Calculated properties

[PBEsol] B1 CaS, -2% uniaxial deformation along [001]: density = 2.721 g/cm³, mean distance to the nearest neighbour = 2.759 Å, shortest distance from Ca to its first shell of neighbours = 2.759 Å, longest distance from Ca to its first shell of neighbours = 2.824 Å, mean transverse strain = 0.294 % [experiment: unstrained CaS (oldhamite, cubic, Fm-3m): density 2.59 g/cm³]
[PBEsol] NbAu7 [Im-3m]: density = 17.87 g/cm³, mean distance to the nearest neighbour = 2.811 Å, lattice constant a = 6.492 Å, mean distance from Nb to its 8 nearest neighbours = 2.811 Å, mean distance from Au to its 8 nearest neighbours = 2.811 Å
[PBEsol] AlIn3Sb4 [P-4m2, No. 115]: density = 5.366 g/cm³, mean distance to the nearest neighbour = 2.769 Å, lattice constant a = 4.551 Å, lattice constant c = 12.83 Å, mean distance from the Sb site to its 4 nearest neighbours = 2.784 Å
[PBEsol] antifluorite Na2Se [Fm-3m, No. 225], -3% uniaxial deformation along [001]: density = 2.715 g/cm³, mean distance to the nearest neighbour = 2.918 Å, shortest distance from Na to its first shell of neighbours = 2.918 Å, longest distance from Na to its first shell of neighbours = 2.918 Å, mean transverse strain = 0.766 % [experiment: unstrained Na2Se (Fm-3m): density 2.62 g/cm³ (298 K)]
[PBEsol] scheelite O4SrW [I4_1/a, No. 88]: density = 6.407 g/cm³, mean distance to the nearest neighbour = 1.925 Å, lattice constant a = 5.418 Å, lattice constant c = 11.85 Å, mean distance from the Sr site to its 8 nearest neighbours = 2.577 Å [experiment: density 6.372 g/cm³ (tetragonal, X-ray), a = 5.408 Å (X-ray powder diffraction)]
[PBEsol] B6Ta2V [R-3m, No. 166]: density = 10.19 g/cm³, mean distance to the nearest neighbour = 1.953 Å, lattice constant a = 5.289 Å, lattice constant c = 9.643 Å, mean distance from Ta to its 12 nearest neighbours = 2.388 Å, mean distance from V to its 12 nearest neighbours = 2.381 Å
[PBEsol] AlN2Sc [P3m1, No. 156]: density = 3.382 g/cm³, mean distance to the nearest neighbour = 1.952 Å, lattice constant a = 3.305 Å, lattice constant c = 10.38 Å, mean distance from the Al site to its 4 nearest neighbours = 1.950 Å
[PBEsol] tetragonal rutile O2Sn: density = 6.844 g/cm³, mean distance to the nearest neighbour = 2.067 Å, lattice constant a = 4.771 Å, lattice constant c = 3.213 Å, mean distance from the Sn site to its 6 nearest neighbours = 2.070 Å [experiment: density 7 g/cm³ (cassiterite, synthetic), a = 4.74, c = 3.187 Å (powder, room-temperature XRD)]
[PBEsol] LiMgPdSb [F-43m, No. 216]: density = 6.358 g/cm³, mean distance to the nearest neighbour = 2.802 Å, lattice constant a = 6.471 Å, mean distance from the Sb site to its 8 nearest neighbours = 2.802 Å
[PBEsol] C2HfTa [P4/nmm, No. 129], superlattice period 2 + 2: density = 13.81 g/cm³, mean distance to the nearest neighbour = 2.218 Å, lattice constant a = 3.196 Å, lattice constant c = 9.026 Å, mean distance from Ta to its 6 nearest neighbours = 2.244 Å, mean distance from Hf to its 6 nearest neighbours = 2.275 Å [experiment: Ta0.5Hf0.5C (alloy, rock salt, Fm-3m): density 13.6 g/cm³ (X-ray diffraction)]
[PBEsol] Al4CoRu3 [Im-3m, No. 229]: density = 7.634 g/cm³, mean distance to the nearest neighbour = 2.551 Å, lattice constant a = 5.892 Å, mean distance from Ru to its 8 nearest neighbours = 2.551 Å, mean distance from Co to its 8 nearest neighbours = 2.551 Å
[PBEsol] Pb3Se4Sr [Pm-3m, No. 221]: density = 7.397 g/cm³, mean distance to the nearest neighbour = 3.064 Å, lattice constant a = 6.128 Å, mean distance from Sr to its 6 nearest neighbours = 3.064 Å, mean distance from Pb to its 6 nearest neighbours = 3.064 Å
[PBEsol] TaW2 [P-3m1]: density = 18.74 g/cm³, mean distance to the nearest neighbour = 2.753 Å, lattice constant a = 4.506 Å, lattice constant c = 2.765 Å, mean distance from the W site to its 8 nearest neighbours = 2.759 Å
[r2SCAN] Mg7Zn [P-6m2, No. 187]: density = 2.322 g/cm³, mean distance to the nearest neighbour = 3.065 Å, lattice constant a = 6.241 Å, lattice constant c = 4.992 Å, mean distance from Zn to its 12 nearest neighbours = 3.088 Å, mean distance from Mg to its 12 nearest neighbours = 3.101 Å
[PBEsol] MgO2Sr [P4/mmm, No. 123]: density = 4.309 g/cm³, mean distance to the nearest neighbour = 2.394 Å, mean distance from Sr to its 6 nearest neighbours = 2.402 Å, mean distance from Mg to its 6 nearest neighbours = 2.402 Å
[PBEsol] Ga4P3Sb [P-43m, No. 215]: density = 4.651 g/cm³, mean distance to the nearest neighbour = 2.410 Å, lattice constant a = 5.606 Å, mean distance from Sb to its 4 nearest neighbours = 2.550 Å, mean distance from P to its 4 nearest neighbours = 2.390 Å
[PBEsol] A15 CoV3: density = 7.269 g/cm³, mean distance to the nearest neighbour = 2.363 Å, lattice constant a = 4.591 Å, mean distance from the Co site to its 12 nearest neighbours = 2.566 Å [experiment: a = 4.675 Å (cubic)]
[PBEsol] rock-salt BaS [Fm-3m], +1.6% biaxial strain in the (001) plane: density = 4.280 g/cm³, mean distance to the nearest neighbour = 3.159 Å, shortest distance from Ba to its first shell of neighbours = 3.159 Å, longest distance from Ba to its first shell of neighbours = 3.225 Å, strain normal to the (001) plane = -0.499 % [experiment: unstrained BaS (Fm-3m): density 4.25 g/cm³ (given as specific gravity)]
[PBEsol] B3InP4 [I-42m, No. 121]: density = 3.933 g/cm³, mean distance to the nearest neighbour = 2.047 Å, lattice constant a = 4.878 Å, lattice constant c = 9.621 Å, mean distance from the B site to its 4 nearest neighbours = 2.023 Å
[PBEsol] Al3As4Ga [R3m, No. 160]: density = 4.085 g/cm³, mean distance to the nearest neighbour = 2.457 Å, lattice constant a = 4.016 Å, lattice constant c = 39.32 Å, mean distance from the Ga site to its 4 nearest neighbours = 2.458 Å
[PBEsol] Al2CuRh [P4/mmm, No. 123]: density = 7.013 g/cm³, mean distance to the nearest neighbour = 2.567 Å, lattice constant a = 2.962 Å, lattice constant c = 5.947 Å, mean distance from the Rh site to its 8 nearest neighbours = 2.571 Å
[PBEsol] MoTi2 [P-3m1, No. 164]: density = 6.741 g/cm³, mean distance to the nearest neighbour = 2.666 Å, lattice constant a = 4.404 Å, lattice constant c = 2.811 Å, mean distance from the Ti site to its 8 nearest neighbours = 2.758 Å
[PBEsol] cubic ReO3 [Pm-3m], -1.5% uniaxial strain along [110]: density = 7.426 g/cm³, mean distance to the nearest neighbour = 1.870 Å, shortest distance from O to its first shell of neighbours = 1.869 Å, longest distance from O to its first shell of neighbours = 1.874 Å, mean transverse strain = 0.528 % [experiment: unstrained ReO3 (Pm-3m): density 7.43 g/cm³]
[PBEsol] CrB-type ScSi: density = 3.433 g/cm³, mean distance to the nearest neighbour = 2.583 Å, lattice constant a = 3.951 Å, lattice constant b = 9.832 Å, lattice constant c = 3.637 Å, mean distance from the Sc site to its 15 nearest neighbours = 3.152 Å [experiment: density 3.363 g/cm³ (X-ray), a = 3.988, b = 9.882, c = 3.659 Å (powder, experimental cell quoted from ICSD 42946, on the paper's own axes)]
[PBEsol] Ru2Ti [I4/mcm, No. 140]: density = 9.547 g/cm³, mean distance to the nearest neighbour = 2.516 Å, lattice constant a = 5.778 Å, lattice constant c = 5.210 Å, mean distance from the Ru site to its 5 nearest neighbours = 2.539 Å
[PBEsol] Ta3V [Fm-3m, No. 225]: density = 14.86 g/cm³, mean distance to the nearest neighbour = 2.783 Å, lattice constant a = 6.426 Å, mean distance from V to its 8 nearest neighbours = 2.783 Å, mean distance from Ta to its 8 nearest neighbours = 2.783 Å
[PBEsol] antifluorite Na2Te: density = 3.020 g/cm³, mean distance to the nearest neighbour = 3.141 Å, lattice constant a = 7.254 Å, mean distance from the Te site to its 8 nearest neighbours = 3.141 Å [experiment: density 2.93 g/cm³ (fluorite, X-ray), a = 7.329 Å (antifluorite)]
[PBEsol] CHfN2Ta2 [P3m1, No. 156]: density = 14.64 g/cm³, mean distance to the nearest neighbour = 2.202 Å, lattice constant a = 3.145 Å, lattice constant c = 7.685 Å, mean distance from the Ta site to its 6 nearest neighbours = 2.203 Å
[PBEsol] Nowotny–Juza AsCdLi: density = 5.329 g/cm³, mean distance to the nearest neighbour = 2.699 Å, lattice constant a = 6.233 Å, mean distance from the Cd site to its 4 nearest neighbours = 2.699 Å
[PBEsol] Se4SnZr [I-4, No. 82]: density = 4.793 g/cm³, mean distance to the nearest neighbour = 2.541 Å, lattice constant a = 5.777 Å, lattice constant c = 10.92 Å, mean distance from the Zr site to its 4 nearest neighbours = 2.539 Å
[PBEsol] pyrite-type FeTe2 [Pa-3, No. 205]: density = 8.761 g/cm³, mean distance to the nearest neighbour = 2.548 Å, lattice constant a = 6.178 Å, mean distance from the Te site to its 4 nearest neighbours = 2.621 Å [experiment: a = 6.293 Å (pyrite); FeTe2 (Pnnm): density 8.094 g/cm³ (300 K)]
[PBEsol] Ge2MoZr [R-3m, No. 166]: density = 7.691 g/cm³, mean distance to the nearest neighbour = 2.585 Å, lattice constant a = 3.710 Å, lattice constant c = 18.06 Å, mean distance from the Mo site to its 6 nearest neighbours = 2.550 Å